formula	space group	system	measured	functional	remark	result
trigonal ordered W0.5Mo0.5N	P3m1	N-site B (B(N)) (site 4 of 4), 1 in 16	-	DFT (LDA)	-	density of states within about 0.4 eV of the Fermi energy 0.337 states/eV per atom
trigonal ordered In0.5Al0.5Sb	P3m1	(11-20) surface, 8.9 Å film	-	DFT (LDA)	-	ionisation energy 5.13 eV
orthorhombic Ge2SiC	Pmn21	-	-	DFT (LDA)	-	density of states within about 0.4 eV of the Fermi energy 0.253 states/eV per atom
monoclinic manganese rhenium germanide MnReGe2	P21	(001) surface, 9.6 Å film	-	DFT-PBEsol	-	mean nearest-neighbor separation 2.390 Å; height difference between the highest and lowest nuclei in the film 9.641 Å; shortest interatomic distance 2.208 Å
cubic BaCl2	-	(111) surface, 12.5 Å film	-	DFT-PBEsol	-	ionisation energy 7.12 eV
CsCl-type MgRh	Pm-3m	(110) surface, 10.9 Å film	-	MACE-MPA-0 (machine-learned potential)	-	surface energy γ 1.48 J m-2
orthorhombic BSb	Fmm2	-	-	rev-vdW-DF2	-	a-axis lattice constant 3.735 Å; cell length b 7.843 Å; unit cell dimension c 6.432 Å; crystal density 4.673 g/cc; mean nearest-neighbor separation 2.145 Å
tetragonal AgCuAl intermetallic	I4mm	-	-	DFT-PBE	-	incompressibility 111 GPa
eta-AuSn4	Ccce	(001) surface, 13.0 Å film	-	DFT-PBEsol	-	surface energy γ 0.61 J m-2
La2AuCuAl6	P4mm	-	-	vdW-DF-cx	-	V/N 20.1 Å³/atom
cubic MnFe intermetallic	Pm-3m	Mn-site Zn (Zn(Mn)), 12.5% Zn	-	DFT (LDA)	-	density of states within about 0.4 eV of the Fermi energy 1.516 states/eV per atom; spin polarization near EF 46.56 %; total spin moment ms of the cell 19.2 μB; max. atomic spin moment ms 1.558 μB
B20 CoGe	P213	-	-	DFT-PBE	-	V/N 12.5 Å³/atom
ThSi2-type BaGe2	-	-	volume 27.93 Å³/atom (diffraction)	DFT-PBEsol	-	V/N 27.3 Å³/atom
orthorhombic ordered Sn0.5Ge0.5O2	Pnc2	neutral Sn monovacancy (V(Sn)), 24-atom cell	-	DFT-PBE	-	total spin moment ms of the cell 4 μB; max. atomic spin moment ms 0.461 μB
rhombohedral ordered Sn0.25Ge0.125Si0.625	R3m	neutral Sn on the Ge site (Sn(Ge)), 32-atom cell, from the pure elements	-	PET-OMAD-S (machine-learned potential)	-	energy of formation 0.26 eV
CaNi2Si2	I4/mmm	(100) surface, 6.0 Å film	-	DFT (LDA)	doubtful: it includes the strain energy of another functional's geometry	surface energy γ 1.65 J m-2
monoclinic AlPN2	C2/m	atomically thin sheet, 1 layer	-	rev-vdW-DF2	-	electron affinity 4.44 eV
Cd4S3Te	Pmm2	-	-	DFT (LDA)	-	max. Γ phonon freq. (computed cell) 288.5 cm⁻¹
trigonal ordered Mg0.5Zn0.5O	P3m1	(11-20) surface, 4.9 Å film	Mg0.5Zn0.5O (alloy, P63mc): band gap 4.5 eV (film)	HSE06@PBE	-	theoretical minimum direct energy gap 3.987 eV
rhombohedral BiSbSeTe2	R3m	-	-	PBE0@PBE	-	theoretical bandgap energy 0.89 eV
PdPtSi	Pm	-	-	DFT-PBEsol	-	avg. distance from Si to its 9 NNs 2.543 Å
β-Ga2O3	C2/m	(001) surface, 22.6 Å film	bulk Ga2O3 (β, monoclinic, C2/m): smallest direct gap 4.76 eV	DFT (r2SCAN)	-	theoretical minimum direct energy gap 1.764 eV
cubic Pd3Li intermetallic	Pm-3m	-	-	DFT (LDA)	-	density of states within about 0.2 eV of the Fermi energy 0.966 states/eV per atom; average Fermi velocity 3.101 10⁵ m/s
hexagonal hafnium sulfide Hf2S	P63/mmc	neutral O interstitial defect (O(i)), 24-atom cell, Hf-rich	-	MACE-MPA-0 (machine-learned potential)	-	energy of formation -5.17 eV